{"compound": "monoclinic ordered Ta0.5Nb0.5W", "space_group": "P2/m", "system": "+2% (001) biaxial strain, out-of-plane dimension fixed", "method": "DFT (PBE)", "DOS within ~0.2 eV of E_F [states/eV per atom]": 0.734}
{"compound": "rutile germania", "system": "10 GPa", "method": "r2SCANh", "theoretical minimum direct band gap [eV]": 3.831, "observed": "GeO2 (rutile, P42/mnm) at ambient pressure: optical gap = 5.35 eV (direct-allowed transition)"}
{"compound": "B2 LuAu", "space_group": "Pm-3m", "method": "DFT (PBE)", "mean atomic volume [Å³/atom]": 22.1, "observed": "volume = 21.35 Å³/atom (diffraction)"}
{"compound": "tetragonal MoTiS4", "space_group": "P-4m2", "method": "r2SCAN meta-GGA", "magnetization M [Bohr magnetons per atom]": 0.33}
{"compound": "rhombohedral BTO", "method": "DFT (PBE)", "formation energy [eV/atom]": -3.10, "observed": "BaTiO3 (P4mm): formation enthalpy = -1659.8 kJ/mol (298 K)"}
{"compound": "monoclinic Hf2ZrTiN4", "space_group": "Cm", "system": "+1.6% biaxial strain parallel to (001)", "method": "PET-OMat-S (machine-learned potential)", "mean atomic volume [Å³/atom]": 11.6}
{"compound": "trigonal KAu3O2", "space_group": "P-3m1", "system": "same cell size and shape as RbAu3O2", "method": "MACE-MPA-0 (machine-learned potential)", "remark": "without LO-TO splitting", "highest optical phonon frequency at Γ [cm⁻¹]": 470}
{"compound": "rhombohedral PbSc2TiO6", "space_group": "R32", "system": "6 GPa", "method": "r2SCAN meta-GGA", "relative change in volume ΔV/V_0 [%]": -4.394}